Computed values

monoclinic TaWMoP3 (Cm) was studied in r2SCAN, where its average volume per atom equals 14.9 A^3/atom.

Within PBEsol, tetragonal TaPd (P4/nmm) (remark: without LO-TO splitting) is found to have an ω_max(Γ) of 196 cm^-1.

orthorhombic ordered Si0.5Ge0.5 (Pmm2) was studied in GW (G₀W₀@r2SCAN), where its calculated lowest direct bandgap equals 1.245 eV.

HgGeF6 (R-3) was studied in AM05 (remark: without LO-TO splitting), where its ω_max(Γ) equals 583 cm^-1.

Within mBEEF, monoclinic BiAsTe3 (Cm) is found to have a directionally averaged hole effective mass (harmonic mean) of 0.274 mₑ.

Within MVS, tetragonal YInN2 (I4_1/amd) is found to have a me* of 0.21 mₑ.

orthorhombic HfMoB2 (Amm2) (fixed TaMoB2 cell) was studied in r2SCAN, where its ⟨dNN⟩ equals 2.094 Å and its average Hf-site bond length (7 nearest neighbors) equals 2.412 Å.

tetragonal ordered Ir2Ge0.5Si0.5 (P4/mmm) (fixed Ni4GeSi cell) was studied in r2SCAN+rVV10, where its D(E) averaged from about 0.2 eV below to about 0.2 eV above EF equals 0.564 states/eV per atom.

rhombohedral LaAlIn2O6 (R-3) was studied in GW (G₀W₀@r2SCAN), where its calculated energy band gap equals 4.34 eV.

Within PBEsol, MgZnGeO4 (Imma) is found to have a static εr of 10.9.

Within AM05, orthorhombic HfNbSn (Fmm2) is found to have a D(E) averaged from about 0.4 eV below to about 0.4 eV above EF of 0.798 states/eV per atom.

Within r2SCAN, Hf3ZrTa2N6 (C2) is found to have a density of 13.10 g/cm³, a ⟨dNN⟩ of 2.221 Å, a lattice parameter a of 5.494 Å, a b-axis length of 9.556 Å, a c lattice constant of 5.486 Å and an interaxial angle β in the conventional cell of 109.3 deg.

Within PBEsol, orthorhombic AuGa (Pnma) is found to have an average volume per atom of 17.4 A^3/atom. In experiments on AuGa (Pnma), the volume is 17.14 Å³/atom (diffraction).

LaRhGa (Amm2) was studied in HISS, where its calculated energy band gap equals 0.00 eV.

trigonal Hf3GeSn2 (P3m1) was studied in r2SCAN, where its D(E) averaged from about 0.2 eV below to about 0.2 eV above EF equals 0.537 states/eV per atom.

monoclinic InSbO4 (P2_1/c) was studied in GAM (remark: doubtful: it includes the strain energy of another functional's geometry), where its enthalpy of formation equals -1.38 eV per atom.

Within PBEsol, GaAl2B2P5 (R3m) (remark: without LO-TO splitting) is found to have an ω_max(Γ) of 749 cm^-1.

hexagonal ordered Ba0.5Ca0.5Te (P6_3/mmc) was studied in WC, where its calculated energy band gap equals 1.17 eV.

tetragonal Ag5SnSb (P4/mmm) was studied in HSE06, where its bulk elastic modulus equals 70 GPa.

tetragonal InGa2P3 (I-4m2) ((001) plane strained biaxially by +3%) was studied in GFN1-xTB (tight binding), where its strain energy per atom equals 12.18 meV/atom and its average in-plane stress (σxx + σyy)/2 (tensile > 0) equals 2.689 GPa.

InAu2Sb (R-3m) was studied in PET-OMAD-S (machine-learned potential) (remark: without LO-TO splitting), where its ω_max(Γ) equals 132 cm^-1.

rhombohedral MgZn2Sc2O6 (R3m) was studied in optB88-vdW, where its average volume per atom equals 12.4 A^3/atom.

Within HSE06, tetragonal MgZrIn6 (P4/mmm) (remark: doubtful: it includes the strain energy of another functional's geometry) is found to have an enthalpy of formation of -0.14 eV per atom.

Within LDA, tetragonal ScTaP2 (I4_1/amd) is found to have a D(E) averaged from about 0.2 eV below to about 0.2 eV above EF of 0.496 states/eV per atom.